## monoclinic YNbS$_{4}$ in P2/c, #13
HSE06 results
heat of formation: -1.48 eV atom⁻¹

## Sb2SiO5 in Cmc21
HSE06 results
remark: doubtful: it relaxed to a cell whose proportions differ from the given one's by over 8%
heat of formation: -1.82 eV atom⁻¹

## orthorhombic YInO$_{3}$ in Pnma, #62, applied [001]–[010] shear of +0.75%
r²SCAN results
ε$_{s}$: 35.5
observed: unstrained YInO3 (P63cm): static permittivity = 10 (295 K, impedance spectroscopy)

## rhombohedral CsRhSe$_{2}$ in R$\bar{3}$m, #166
PBEsol results
bulk modulus B: 59 GPa

## CaGe in Cmcm
PBEsol results
remark: doubtful
Fermi-surface average of v$_{F}$: 3.812 10⁵ m/s

## hexagonal Y$_{3}$RhAl$_{3}$Ge$_{2}$ in P$\bar{6}$2m, #189
r²SCAN results
volume per atom: 19.7 Å³/atom

## Sr2ZrMnO6 in Fm-3m
MS-B86bl results
remark: not the ground state
volume per atom: 12.7 Å³/atom

## monoclinic Ba$_{2}$ZnAsSb in P2$_{1}$/m, #11
HLE17 results
average electron effective mass: 0.30 mₑ